Calculated properties

- Ti2TaFe (P4/mmm): MACE-MPA-0 (machine-learned potential) shear modulus (Hill average) 38.70 GPa, Young's modulus (Hill average) 107.2 GPa, elastic constant C11 232.8 GPa, elastic constant C12 108.6 GPa, elastic constant C13 132.3 GPa, elastic constant C33 194.4 GPa
- tetragonal Nb4MoSi3 (#140): DFT-PBEsol density of states within about 0.4 eV of the Fermi level 0.589 states/eV per atom
- rhombohedral Al4B3N6P (#160): DFT-HSE06 calculated smallest direct gap 2.673 eV
- monoclinic Ga7AlN8 (#8): DFT-r2SCAN mean electron mass 0.20 m_e
- orthorhombic Au2SiSe2S (#36): vdW-DF2 energy of formation -0.30 eV/atom
- Cs5AuO2S (P4/mmm): MACE-MPA-0 (machine-learned potential) lowest optical phonon at the zone centre (negative if imaginary) 19.45 cm⁻¹
- hexagonal TiS (#187), at 4 GPa: DFT-PBEsol volume 14.0 Å³/atom; vs measured: TiS (R-3m) at ambient pressure: volume = 14.86 Å³/atom (diffraction)
- hexagonal Ti4SnSiC2 (#187), -1% uniaxial strain along [11-20]: r2SCAN+D3(BJ)-ATM calculated band gap 0.00 eV
- tetragonal K2NaHfOF5 (#107): DFT-r2SCAN calculated smallest direct gap 5.604 eV
- hexagonal Hf3In (#194): MACE-MPA-0 (machine-learned potential) lowest optical phonon at the zone centre (negative if imaginary) 48.26 cm⁻¹
- tetragonal InCrFCl2 (#123), spins parallel: DFT-HSE06 net moment 0.80 μB/atom
- hexagonal TiCoSi (#189), -1.5% biaxial strain in the (10-10) plane: DFT-r2SCAN lattice constant c 3.649 Å, density 5.978 g/cm³, mean distance to the nearest neighbour 2.378 Å, shortest distance from Ti to its first shell of neighbours 2.532 Å, longest distance from Ti to its first shell of neighbours 3.099 Å, strain normal to the (10-10) plane 1.190 %
- tetragonal Al3Sc2In2N7 (#139), -1.5% biaxial strain in the (001) plane: DFT-r2SCAN calculated band gap 0.82 eV
- cubic IrSn2 (#225), -1.5% biaxial strain in the (110) plane: DFT-PBEsol volume 20.9 Å³/atom; vs measured: unstrained IrSn2 (Fm-3m): volume = 21.22 Å³/atom (diffraction)
- NpSO5, free-standing 2D crystal: HISS electron affinity 4.79 eV
- tetragonal ScAgCr2O8 (#119), at 8 GPa: DFT-HSE06 volume 11.7 Å³/atom